Computed values

Q: What does DFT-r2SCAN give for a neutral Sb interstitial in Al4As3Sb in Pmm2 (32-atom cell)?
A: The calculated widest gap near the Fermi level is 0.211 eV and the calculated gap between filled and empty levels is 0.211 eV.

Q: What does DFT-PBE give for a S substitutional on As (site 1 of 2) in Al5P3As2 in R3m (1 in 8)?
A: The calculated widest gap near the Fermi level is 1.178 eV and the calculated gap between filled and empty levels is 0.000 eV.

Q: What does HSE03 give for neutral interstitial Sn in Cs2SnI6 in Fm-3m (36-atom cell) (remark: doubtful)?
A: The calculated widest gap near the Fermi level is 0.806 eV.

Task: estimate the PBE+D3(BJ) result for In4Se3S in P3m1.
Answer: calculated widest gap near the Fermi level 0.447 eV and calculated gap between filled and empty levels 0.447 eV

Task: estimate the SCAN result for PbSiC2 in P3m1.
Answer: calculated widest gap near the Fermi level 0.487 eV and calculated gap between filled and empty levels 0.487 eV

Q: What does PW91 give for B3 ZnO?
A: The calculated widest gap near the Fermi level is 0.647 eV and the calculated gap between filled and empty levels is 0.647 eV.
When ZnO (F-43m) is measured, the band gap is 3.27 eV (zinc blende).

Task: estimate the HSE06@PBE result for SbSBr in Pnma.
Answer: calculated widest gap near the Fermi level 2.360 eV and calculated gap between filled and empty levels 2.360 eV
When it is measured, the band gap is 2.2 eV (single crystal, photoconductivity spectrum).

Q: What does DFT-HSE06 give for a Bi substitutional on Sr in Sr2ZnN2 in I4/mmm (1 in 10) (remark: doubtful)?
A: The calculated widest gap near the Fermi level is 0.752 eV.

Task: estimate the DFT-r2SCAN result for WMoSe2S2 in P3m1.
Answer: calculated widest gap near the Fermi level 0.745 eV and calculated gap between filled and empty levels 0.745 eV
As measured, WMoSe2S2 (alloy, P63/mmc) has an optical gap of 1.74 eV (nanostructure, UV-Vis absorbance).

Task: estimate the B3LYP result for a P substitutional on C (next to 1 Si and 3 Ti) in TiSiC2 in P3m1 (under -1.5% of biaxial strain in the (0001) plane (on the ordered crystal's own axes), 1 in 16).
Answer: calculated widest gap near the Fermi level 1.198 eV and calculated gap between filled and empty levels 0.000 eV

Q: What does DFT-PBE give for Sn2S3Se in P3m1?
A: The calculated widest gap near the Fermi level is 0.614 eV and the calculated gap between filled and empty levels is 0.614 eV.

Q: What does DFT-r2SCAN give for Pb substituting for Sb (site 2 of 2) in a sheet of GeSb2Te4 (25% Pb)?
A: The calculated widest gap near the Fermi level is 0.815 eV and the calculated gap between filled and empty levels is 0.000 eV.

Task: estimate the B3LYP result for CsAgO in I4/mmm.
Answer: calculated widest gap near the Fermi level 3.173 eV and calculated gap between filled and empty levels 3.173 eV

Q: What does DFT-HSE06 give for MoSSe in P-6m2 (under -0.75% of biaxial strain in the (0001) plane)?
A: The calculated widest gap near the Fermi level is 1.470 eV and the calculated gap between filled and empty levels is 1.470 eV.
Experiment gives MoSSe (P3m1) an optical gap of 1.68 eV (film, 1 layer, photoluminescence).

Task: estimate the DFT-r2SCAN result for a neutral Zn-site vacancy in Mg2ZnO3 in P-3m1 (24-atom cell).
Answer: calculated widest gap near the Fermi level 3.894 eV and calculated gap between filled and empty levels 0.000 eV

Q: What does HSE06@PBE give for a neutral O-site vacancy (site 2 of 2) in SiO2 in Fddd (36-atom cell)?
A: The calculated widest gap near the Fermi level is 6.705 eV and the calculated gap between filled and empty levels is 6.705 eV.
In the lab, undoped SiO2 (phase not stated) shows a band gap of 9.0 eV (indirect).

Q: What does DFT-r2SCAN give for GaAlSb2 in P3m1?
A: The calculated widest gap near the Fermi level is 0.794 eV and the calculated gap between filled and empty levels is 0.794 eV.

Task: estimate the r2SCAN+D3(BJ)-ATM result for InAl2GaAs3Sb in P1.
Answer: calculated widest gap near the Fermi level 0.809 eV and calculated gap between filled and empty levels 0.809 eV

Q: What does HSE06@PBE give for α-SnS in Pnma?
A: The calculated widest gap near the Fermi level is 1.345 eV and the calculated gap between filled and empty levels is 1.345 eV.
Experimentally, SnS (Pnma) has a band gap of 1.06 eV (single crystal, 300 K, indirect, XPS and IPES).

Q: What does B3LYP give for a neutral S-site vacancy in Cd3ZnS4 in P-43m (32-atom cell)?
A: The calculated widest gap near the Fermi level is 3.062 eV and the calculated gap between filled and empty levels is 3.062 eV.

Task: estimate the DFT-PBEsol result for Cl substituting for S (site 1 of 2) in InGaS3 in R32 (1 in 18) (remark: doubtful).
Answer: calculated widest gap near the Fermi level 0.334 eV and calculated gap between filled and empty levels 0.000 eV
In the lab, undoped InGaS3 (P61) shows a band gap of 2.73 eV (imaging spectroscopic ellipsometry).

Task: estimate the DFT-PBEsol result for HfGeO4 in C2/c (remark: doubtful: it relaxed to a cell whose proportions differ from the given one's by over 8%).
Answer: calculated widest gap near the Fermi level 4.221 eV and calculated gap between filled and empty levels 4.221 eV

Task: estimate the r2SCAN+rVV10 result for Mg8S6SeTe in Cm.
Answer: calculated widest gap near the Fermi level 2.399 eV and calculated gap between filled and empty levels 2.399 eV

Q: What does rSCAN give for MgCd3Zn4O8 in P3m1?
A: The calculated widest gap near the Fermi level is 0.851 eV and the calculated gap between filled and empty levels is 0.851 eV.

Task: estimate the DFT-PBEsol result for a neutral S vacancy in BeCdSeS in Pmm2 (32-atom cell).
Answer: calculated widest gap near the Fermi level 1.888 eV and calculated gap between filled and empty levels 1.888 eV

Task: estimate the PBE0@PBE result for elpasolite Rb2KGaF6 in Fm-3m.
Answer: calculated widest gap near the Fermi level 8.828 eV and calculated gap between filled and empty levels 8.828 eV

Task: estimate the DFT-HSE06 result for NaBiTeSe in P3m1.
Answer: calculated widest gap near the Fermi level 1.081 eV and calculated gap between filled and empty levels 1.081 eV

Task: estimate the DFT-r2SCAN result for neutral Li in an interstitial position in PbSb2O6-type SrSb2O6 in P-31m (27-atom cell).
Answer: calculated widest gap near the Fermi level 3.655 eV and calculated gap between filled and empty levels 0.000 eV
Experimentally, undoped SrSb2O6 (P-31m) has a band gap of 5.0 eV (powder, optical).

Task: estimate the DFT-PBE result for Sn2GeSeTe2 in P3m1.
Answer: calculated widest gap near the Fermi level 0.455 eV and calculated gap between filled and empty levels 0.455 eV

Q: What does PBE+D3(BJ) give for Pb substituting for Na in rock-salt NaBr in Fm-3m (1 in 16)?
A: The calculated widest gap near the Fermi level is 4.070 eV and the calculated gap between filled and empty levels is 0.000 eV.
In experiments on undoped NaBr (Fm-3m), the band gap is 7.7 eV (single crystal).

Task: estimate the DFT-PBE result for a two-dimensional crystal of AlGaCl6.
Answer: calculated widest gap near the Fermi level 4.014 eV and calculated gap between filled and empty levels 4.014 eV

Q: What does DFT (LDA) give for Ge2Si in P3m1?
A: The calculated widest gap near the Fermi level is 0.401 eV and the calculated gap between filled and empty levels is 0.401 eV.